DFT results

HSE predicts that Ti4CoAg in P4/mmm has an electronic density of states near the Fermi level (within about 0.2 eV) of 0.467 states/eV per atom, a degree of spin polarisation around EF of 13.68 % and a largest local spin magnetic moment μ_spin of 1.581 μ_B.
PET-MAD-S 1.6 (machine-learned potential) predicts that BaTa2As2O11 in R-3m (-1.2% biaxial strain in the (11-20) plane) has an E_strained − E_unstrained of 2.119 meV per atom and a mean in-plane stress σ∥ (positive = tensile) of -1.847 GPa.
WC predicts that WRu3 in Pmmn (remark: doubtful: it includes the strain energy of another functional's geometry) has a formation enthalpy of -0.05 eV atom⁻¹.
HSE gives Cu3Au-type VPt3 (-2% uniaxial strain along [111]) a V/N of 14.7 Å^3/atom. Experimentally, unstrained VPt3 (Pm-3m) has a volume of 14.59 Å³/atom (diffraction).